{"formula": "ThHf2O6", "sg": "C2/m", "xc": "PBEsol", "K0 [GPa]": 144}
{"formula": "Fe₄C", "sg": "Pm-3m", "case": "lattice fixed to that of Fe₄N", "xc": "PET-OMat-S (machine-learned potential)", "K0 [GPa]": 178}
{"formula": "anti-K2NiF4-type Ca₄Sb₂O", "case": "lattice fixed to that of Ca₄Bi₂O", "xc": "r²SCAN+rVV10", "K0 [GPa]": 48}
{"formula": "gold", "xc": "WC", "K0 [GPa]": 175, "experiment": "bulk modulus = 172.5 GPa (single crystal, 300 K, ultrasonic pulse-echo)"}
{"formula": "Hg₅CdTe₆", "sg": "C2", "xc": "LDA", "K0 [GPa]": 35}
{"formula": "MoTiN₂", "sg": "P-3m1", "xc": "PET-OMat-S (machine-learned potential)", "K0 [GPa]": 304}
{"formula": "Hf3Ge", "sg": "Pm-3n", "case": "on the lattice of Nb3Ge", "xc": "r²SCAN", "K0 [GPa]": 208}
{"formula": "ScYN₂", "sg": "Fd-3m", "xc": "PET-OMat-S (machine-learned potential)", "K0 [GPa]": 170}
{"formula": "AgCo", "sg": "P4/nmm", "xc": "EAM (force field)", "K0 [GPa]": 135}
{"formula": "cubic PbHfO3", "sg": "Pm-3m", "xc": "PBE", "K0 [GPa]": 165, "experiment": "PbHfO3 (orthorhombic perovskite, Pbam): bulk modulus = 142 GPa"}
{"formula": "MnGeO3", "sg": "R3c", "xc": "rigid-ion Morse (force field)", "remark": "doubtful", "K0 [GPa]": 211}
{"formula": "V₄N", "sg": "Pm-3m", "xc": "PET-MAD-S 1.6 (machine-learned potential)", "K0 [GPa]": 209}
{"formula": "CoTa", "sg": "Pm-3m", "xc": "PET-OMat-S (machine-learned potential)", "remark": "not the ground state", "K0 [GPa]": 195}
{"formula": "Sc₄GeAlC₂", "sg": "P-6m2", "xc": "SevenNet-l3i5 (machine-learned potential)", "K0 [GPa]": 98}
{"formula": "In₃Co", "sg": "P6₃/mmc", "xc": "PBEsol", "K0 [GPa]": 50}
{"formula": "Cu₃Pt₂", "sg": "I4/mmm", "xc": "SevenNet-0 (machine-learned potential)", "remark": "doubtful: it relaxed to a cell whose proportions differ from the given one's by over 8%", "K0 [GPa]": 197}
{"formula": "Hf₂GeSiO₈", "sg": "Cmmm", "xc": "PBEsol", "K0 [GPa]": 243}
{"formula": "low cristobalite (silicon dioxide)", "xc": "MACE-MPA-0 (machine-learned potential)", "K0 [GPa]": 17, "experiment": "bulk modulus = 11.5 GPa (α-cristobalite (cristobalite I))"}
{"formula": "MoNb₅C₃B₃", "sg": "P3m1", "xc": "PET-MAD-S 1.6 (machine-learned potential)", "K0 [GPa]": 302}
{"formula": "aluminum antimonide", "sg": "Pa-3", "xc": "PBEsol", "K0 [GPa]": 54, "experiment": "AlSb (F-43m): bulk modulus = 59.2 GPa (298 K, adiabatic)"}
{"formula": "Zn4SSe2Te", "sg": "Pmm2", "xc": "MACE-MPA-0 (machine-learned potential)", "K0 [GPa]": 53}
{"formula": "CuPt-ordered Al₀.₅Ga₀.₅As", "xc": "GFN1-xTB (tight binding)", "K0 [GPa]": 61}
{"formula": "V₃Nb₂Ta₂N₇", "sg": "C2/m", "xc": "PET-OMAD-S (machine-learned potential)", "K0 [GPa]": 266}
{"formula": "Cd2AsCl", "sg": "P3m1", "xc": "PBE", "K0 [GPa]": 23}
{"formula": "WSeTe", "sg": "P-6m2", "xc": "SevenNet-l3i5+D3(BJ) (machine-learned potential)", "K0 [GPa]": 49}
{"formula": "Al₂LaNaGe₂", "sg": "Pmm2", "xc": "PET-MAD-S 1.6 (machine-learned potential)", "K0 [GPa]": 54}
{"formula": "TiCdO₂S", "sg": "P4/mmm", "xc": "MACE-MPA-0 (machine-learned potential)", "K0 [GPa]": 117}
{"formula": "GaSb", "sg": "I-4m2", "xc": "PET-MAD-S 1.6 (machine-learned potential)", "K0 [GPa]": 59, "experiment": "GaSb (zincblende, F-43m): bulk modulus = 57 GPa"}
{"formula": "ordered Cd₀.₈Hg₀.₂Se", "sg": "I-4", "xc": "Stillinger-Weber (force field)", "K0 [GPa]": 53}
{"formula": "SnSiO4", "sg": "P-421m", "xc": "SevenNet-l3i5 (machine-learned potential)", "K0 [GPa]": 210}
{"formula": "alpha-titanium", "sg": "P6₃/mmc", "xc": "EAM (force field)", "K0 [GPa]": 105, "experiment": "bulk modulus = 107.3 GPa (300 K)"}
{"formula": "ordered PbSi₀.₅Ge₁.₅", "sg": "P3m1", "xc": "PET-MAD-S 1.6 (machine-learned potential)", "K0 [GPa]": 51}